DFT results

GGA-PBE run on BiSb3SeSTe4, two-dimensional crystal finished: electron effective mass = 0.10 mₑ
PET-OMAD-S (machine-learned potential) run on ordered In0.4Ga0.4Al0.2P0.4As0.6 (Cm) finished: mean atomic volume = 23.7 Å3/atom
GGA-PBE run on Cu3AgIn3Sn (Pmm2) finished: mean separation ⟨d⟩ between silver and its 9 closest neighbors = 2.875 Å
GGA-PBEsol run on InGaAlAs3 (Imm2), neutral Li interstitial, 30-atom cell, from the pure elements finished: E_f = 0.10 eV
GGA-PBE run on HfNiSi, (110) slab, about 10 Å thick (on the ordered crystal's own axes) finished: workfunction = 4.03 eV
GGA-PBE run on AsPTe3, neutral missing tellurium atom (VTe) (next to 3 P) in a sheet, 30-atom cell finished: distance between the outermost atomic planes = 6.005 Å
GGA-PBEsol run on ordered Sn0.125Si0.875 (Cmm2), neutral missing silicon atom (VSi) (site 3 of 5), 24-atom cell, Sn-rich finished: E_f = 3.46 eV
PBE0@PBE run on Mg3SSe2 (P3m1), (11-20) slab, 8.3 Å film finished: E_vac − E_VBM = 7.29 eV
GGA-PBEsol run on CrMo3C2N2 (P-3m1), (11-20) slab, 7.1 Å film (remark: doubtful) finished: workfunction = 4.18 eV
GGA-PBEsol run on L10 NiCu (P4/mmm), (110) slab, 10.5 Å film finished: workfunction = 5.00 eV
GW (G₀W₀@PBE) run on cubic strontium titanium trioxide (Pm-3m) finished: computed E_gap = 3.27 eV [experiment: band gap 3.3 eV (perovskite)]
r2SCAN meta-GGA run on δ-titanium(II) hydride, (110) slab, 4.6 Å film finished: slab thickness d between the centres of the outermost atoms = 3.279 Å, minimum atomic pair distance r_min = 1.789 Å